Calculated properties

caesium sulfide [Fm3̄m] was studied in the RPA on the volume (on PBEsol's orbitals), where its RPA equilibrium volume equals 43.94 Å³/atom. As measured, Cs2S (Pnma) has a volume of 39.93 Å³/atom (diffraction).
Within the RPA on the volume (on PBEsol's orbitals), rock-salt BaO [Fm-3m] is found to have a RPA equilibrium volume of 21.23 Å³/atom.
LiMgAlF₆ [P321] was studied in the RPA on the volume (on PBEsol's orbitals), where its RPA equilibrium volume equals 10.02 Å³/atom.
Zn2BeMoN4 [Pc] was studied in the RPA on the volume (on PBEsol's orbitals), where its RPA equilibrium volume equals 11.09 Å³/atom.
Li₂MgBr₄ [Cmmm] was studied in the RPA on the volume (on PBEsol's orbitals), where its RPA equilibrium volume equals 22.89 Å³/atom.
Na₃Al₅P₆ [P31m] was studied in the RPA on the volume (on PBEsol's orbitals), where its RPA equilibrium volume equals 20.58 Å³/atom.
Within the RPA on the volume (on PBEsol's orbitals), anti-Ruddlesden–Popper Ca₄As₂O [I4/mmm] is found to have a RPA equilibrium volume of 22.82 Å³/atom.
Within the RPA on the volume (on PBEsol's orbitals), Cs₄KBr₅ [P4/mmm] is found to have a RPA equilibrium volume of 37.36 Å³/atom.
Within the RPA on the volume (on PBEsol's orbitals), Rb₃Li₃Sb₂ [R3̄m] is found to have a RPA equilibrium volume of 35.22 Å³/atom.
RaSrAt₄ [P2₁/m] was studied in the RPA on the volume (on PBEsol's orbitals), where its RPA equilibrium volume equals 44.30 Å³/atom.
Ga-jadeite (NaGaSi₂O₆) was studied in the RPA on the volume (on PBEsol's orbitals), where its RPA equilibrium volume equals 10.53 Å³/atom. In experiments on it, the volume is 10.44 Å³/atom (diffraction).
Within the RPA on the volume (on PBEsol's orbitals), Na₃MgNbO₅ [P1̄] is found to have a RPA equilibrium volume of 11.33 Å³/atom.
SrHgBr₄ [I4₁/a] was studied in the RPA on the volume (on PBEsol's orbitals), where its RPA equilibrium volume equals 31.59 Å³/atom.
Within the RPA on the volume (on PBEsol's orbitals), ZnBe₂MoN₄ [I4̄] is found to have a RPA equilibrium volume of 9.90 Å³/atom.
Na6(C2)(CN2)2 [C2/m] was studied in the RPA on the volume (on PBEsol's orbitals), where its RPA equilibrium volume equals 13.53 Å³/atom.
Na₂Pd(SeO₄)₂ [P1̄] was studied in the RPA on the volume (on PBEsol's orbitals), where its RPA equilibrium volume equals 14.87 Å³/atom. In the lab, it shows a volume of 14.77 Å³/atom (193 K, diffraction).